DFT results

crystal  symmetry  system  functional  remark  result  observed
SnHgSeTe  Pm  +1.6% biaxial strain in the (100) plane, other dimensions held  rVV10  -  energy relative to the unstrained cell 3.719 meV/atom; mean in-plane stress, positive in tension 1.202 GPa  -
TiReS3Se  P3m1  -  DFT (PBE)  -  density of states within about 0.2 eV of the Fermi level 0.641 states/eV per atom  -
Ge1 Pb2 S1 Se2  Immm  on the lattice of Pb2SnSSe2  DFT (PBEsol)  -  mean distance to the nearest neighbour 2.905 Å; mean distance from the Ge site to its 6 nearest neighbours 2.908 Å  -
C1 Ge4 Si3  Pm  -  DFT (PBE)  -  formation energy 0.3 eV per atom  -
Co1 La3 O8 Pb1  Cmcm  -  r2SCAN meta-GGA  -  largest spin moment on one atom 2.960 μB  -
ScAlO3  R3  -  DFT (PBEsol)  doubtful  hole mass (harmonic mean over directions) 1.316 m_e  -
perovskite SrTaNO$_{2}$  -  +3% biaxial strain in the (100) plane  DFT (PBEsol)  -  hole mass (harmonic mean over directions) 0.382 m_e; energy relative to the unstrained cell 28.40 meV/atom; mean in-plane stress, positive in tension 11.42 GPa  -
Mg1 Mn1 N3 Zn1  Cc  no spin  optB88-vdW  doubtful: it includes the strain energy of another functional's geometry  energy relative to the ferromagnetic start 197.9 meV per Mn atom  -
tetragonal Nb$_{3}$Si  -  -  DFT (PBEsol)  -  density of states within about 0.4 eV of the Fermi level 0.700 states/eV per atom  -
Bi1 K3  Fm-3m  at 2 GPa  WC  doubtful  hole mass (harmonic mean over directions) 0.319 m_e  -
Cd2 Pb2 Sn1 Te5  R3m  +0.75% biaxial strain in the (0001) plane  r2SCAN meta-GGA  -  strain normal to the (0001) plane -0.731 %  -
CoB  Pnma  at 5 GPa  PET-OMat-S (machine-learned potential)  -  volume 8 Å³ per atom  CoB (Pnma) at ambient pressure: volume = 7.86 Å³/atom (diffraction)
ordered Mg$_{0.25}$Zn$_{0.75}$O  Cm  -  PBE+D3(BJ)  -  hole mass (harmonic mean over directions) 0.666 m_e  -
B1 N2 Na3  P2$_{1}$/c  +1.6% biaxial strain in the (100) plane, other dimensions held  PET-OMat-S (machine-learned potential)  -  energy relative to the unstrained cell 2.268 meV/atom; mean in-plane stress, positive in tension 1.521 GPa  -
C2 F1 V3  P-4m2  -  r2SCAN meta-GGA  -  magnetic moment 0.5 μB per atom  -
Hf1 O6 Ru1 Sr2  I4/m  +2.4% uniaxial strain along [100]  SevenNet-l3i5 (machine-learned potential)  -  energy relative to the unstrained cell 3.863 meV/atom; uniaxial stress, positive in tension 3.945 GPa  -
B1 ZnO  -  -  PET-OMat-S (machine-learned potential)  -  volume 10 Å³ per atom  ZnO (P63mc): volume = 11.90 Å³/atom (298 K, diffraction)
Na1 S2 Y1  R-3m  -  PET-MAD-S 1.6 (machine-learned potential)  -  elastic constant C44 28.56 GPa; Poisson's ratio (Hill average) 0.219; longitudinal speed of sound in a polycrystal 5.425 km/s; transverse speed of sound in a polycrystal 3.255 km/s; elastic Debye temperature 378.6 K  -
ordered Zr$_{0.25}$Ti$_{0.75}$Si$_{0.5}$Ge$_{0.5}$  Pm  -  DFT (PBE)  -  formation energy -0.7 eV per atom  -
orthorhombic MgSiN$_{2}$  Pna2$_{1}$  +0.5% biaxial strain in the (010) plane  DFT (PBE)  -  volume 11 Å³ per atom  -
InGaAl2P4  P-42m  -3.6% uniaxial strain along [001]  DFT (PBE)  -  lattice constant a 5.690 Å; lattice constant c 5.398 Å; density 3.443 g/cm³; mean distance to the nearest neighbour 2.405 Å; shortest distance from In to its first shell of neighbours 2.530 Å; longest distance from In to its first shell of neighbours 2.530 Å  -
ordered Ga$_{0.5}$Al$_{0.5}$P$_{0.5}$Sb$_{0.5}$  Pmm2  -  DFT (PBEsol)  doubtful: the gap is so narrow that the bands may be inverted  electron effective mass 0.15 electron masses  -
Se1 Te2 Zn3  P3m1  -  DFT (PBE)  -  electron effective mass 0.08 electron masses  -
β-SnTe  -  -  AM05  -  bulk modulus 45 GPa  bulk modulus = 37.8 GPa (isotropic average of measured elastic constants)